{"formula": "TiGeO4", "case": "slab model of the (100) surface, thickness t ≈ 9 Å (ordered-cell indices)", "xc": "HSE06", "ionization potential (IP) [eV]": 8.0}
{"formula": "ordered Si0.5Ge0.3125Sn0.1875", "sg": "#1", "case": "neutral vacancy on the germanium sublattice (site 2 of 5), 32 atoms/cell", "xc": "r2SCAN", "average outward displacement of the defect's nearest neighbors [Å]": -0.241, "largest displacement magnitude among host-lattice atoms [Å]": 0.440}
{"formula": "Hf4CuGa(101)", "sg": "#124", "case": "6.1 Å thick", "xc": "optB88-vdW", "calculated Eg [eV]": 0.0}
{"formula": "B2 MnPd", "sg": "Pm-3m", "case": "In substituting for Mn, 1 in 16", "xc": "PBEsol", "a [Å]": 3.066, "average of the 8 shortest interatomic distances from the doping site [Å]": 2.693, "per-atom volume change ΔV/V0 [%]": 1.536}
{"formula": "BaRuCoO5", "sg": "C2/c", "case": "(110) surface, 10.4 Å film", "xc": "HSE06", "remark": "doubtful", "calculated Eg [eV]": 1.7}
{"formula": "Ba2Ag3GaAl4", "sg": "#115", "case": "copper dopant on a silver site (5-fold site), doped with 6.67% copper", "xc": "r2SCAN+D3(BJ)+SOC", "N(E) within ~0.4 eV of EF [states/eV per atom]": 0.525}
{"formula": "Ir2RhGa4", "sg": "#139", "case": "neutral interstitial hydrogen, relative to the pure elements, supercell of 28 atoms", "xc": "vdW-DF2", "remark": "doubtful: it includes the strain energy of another functional's geometry", "E_f [eV]": 1.0}
{"formula": "BeCd2Zn5Te8", "sg": "R3m", "case": "neutral Zn vacancy (site 5 of 5), 48-atom cell, from the pure elements", "xc": "PET-OMat-S+D3(BJ) (machine-learned potential)", "E_f [eV]": 1.9}
{"formula": "SrSnTeO6", "sg": "#149", "case": "germanium dopant on a tin site, sublattice concentration 1/6", "xc": "r2SCAN+rVV10", "substitutional energy [eV]": 0.0}
{"formula": "Cr3C(001)", "sg": "#62", "case": "4.5 Å thick", "xc": "PBEsol", "N(E) within ~0.2 eV of EF [states/eV per atom]": 0.845}
{"formula": "W3SeS4Te", "sg": "#8", "xc": "r2SCAN+D3(BJ)", "remark": "doubtful", "electron band mass [m_0]": 0.53}
{"formula": "ordered Hf0.25Zr0.75S0.25Te1.75", "sg": "#156", "case": "neutral zirconium antisite on the tellurium site (site 4 of 7), relative to the pure elements, supercell of 48 atoms", "xc": "rVV10", "E_f [eV]": 3.0}
{"formula": "Tl2MnSnTe4", "sg": "#121", "case": "neutral tellurium antisite on the tin site, 32 atoms/cell", "xc": "PBEsol+DMFT", "remark": "not the ground state", "maximum PM-phase persistent d-shell moment [μ_B]": 4.795, "largest instantaneous d-shell moment m_inst [μ_B]": 4.817}
{"formula": "CaInF6(001)", "sg": "#225", "case": "4.3 Å thick", "xc": "r2SCAN+D3(BJ)", "WF [eV]": 9.7}
{"formula": "BaLaMnNbO6", "sg": "#1", "case": "neutral vacancy on the oxygen sublattice (site 1 of 6), 30 atoms/cell", "xc": "PBEsol+DMFT", "remark": "not the ground state", "maximum PM-phase persistent d-shell moment [μ_B]": 4.804, "largest instantaneous d-shell moment m_inst [μ_B]": 4.825}
{"formula": "Ti4InGeN2", "sg": "#187", "xc": "r2SCAN", "E_f [eV/atom]": -1.3}
{"formula": "ordered Cd0.5Hg0.25Zn0.25S", "sg": "#115", "case": "tellurium dopant on a sulfur site (next to 2 Cd and 2 Hg), sublattice concentration 1/16", "xc": "PET-OMat-S (machine-learned potential)", "substitutional energy [eV]": 0.5}
{"formula": "Zr5GaSn2", "sg": "#15", "case": "neutral zirconium antisite on the tin site, relative to the pure elements, supercell of 32 atoms", "xc": "PBEsol", "E_f [eV]": 2.3}
{"formula": "YScN2", "sg": "#141", "xc": "PET-OMAD-S+D3(BJ) (machine-learned potential)", "E_f [eV/atom]": -2.1}
{"formula": "ordered VNi5As0.5P0.5", "sg": "#139", "xc": "PBEsol+DMFT", "maximum PM-phase persistent d-shell moment [μ_B]": 0.958, "largest instantaneous d-shell moment m_inst [μ_B]": 2.075, "QP mass enhancement": 1.707}
{"formula": "CdZnSeTe", "sg": "Cc", "case": "(010) surface, 12.9 Å film", "xc": "PBEsol", "conduction band minimum below the vacuum level [eV]": 4.1}
{"formula": "Al3AsSb2", "sg": "I-4m2", "xc": "r2SCAN+rVV10", "electron band mass [m_0]": 0.20}
{"formula": "Mn2Hg5", "sg": "P4/mbm", "case": "(100) surface, 14.6 Å film", "xc": "HSE06", "net spin moment [μB/atom]": 1.3}
{"formula": "VCu7Ru", "sg": "#44", "xc": "r2SCAN+D3(BJ)-ATM", "remark": "doubtful: it includes the strain energy of another functional's geometry", "E_f [eV/atom]": 0.1}
{"formula": "KCoCl3", "case": "slab model of the (10-10) surface, roughly 12 angstroms thick, using the ordered phase's crystallographic axes, outermost potassium atoms replaced by cesium", "xc": "SOGGA", "calculated Eg [eV]": 0.0}
{"formula": "ordered Zr0.5Ti0.5N", "sg": "#164", "case": "neutral zirconium antisite on the titanium site (site 2 of 2), relative to the pure elements, supercell of 48 atoms", "xc": "HSE06", "remark": "doubtful: it includes the strain energy of another functional's geometry", "E_f [eV]": -0.2}
{"formula": "In5GaAs2Sb4", "sg": "#5", "xc": "PBEsol", "frequency of the lowest Γ-point optical mode (negative values denote imaginary frequencies) [cm^-1]": 38.80}
{"formula": "Li2PtF6 (lithium hexafluoroplatinate(IV))", "sg": "#136", "expt.": "volume 10.93 Å³/atom (150 K, diffraction)", "xc": "PET-MAD-S 1.6 (machine-learned potential)", "mean atomic volume [Å^3/atom]": 11}
{"formula": "Cs3MoO3F3", "sg": "R3", "xc": "B3LYP", "calculated largest eigenvalue gap in the neighborhood of the Fermi level [eV]": 5.989, "calculated E_gap (HOMO-LUMO) [eV]": 5.989}
{"formula": "In3Se4", "sg": "#166", "case": "phosphorus dopant on a selenium site (3-fold site), sublattice concentration 1/16", "xc": "LDA", "remark": "doubtful: it includes the strain energy of another functional's geometry", "substitutional energy [eV]": 1.4}
{"formula": "Ga8N2AsP3Sb2", "sg": "C2", "xc": "HSE06", "ΔE_mix vs. I-42m Ga4NAs2Sb and I-42m Ga4NP2Sb [meV atom⁻¹]": 1.046}
{"formula": "ordered HgSn0.5Si0.5As2(100)", "sg": "#82", "case": "12.0 Å thick", "xc": "HISS", "remark": "doubtful: it includes the strain energy of another functional's geometry", "γ_surf [J/m2]": 0.6}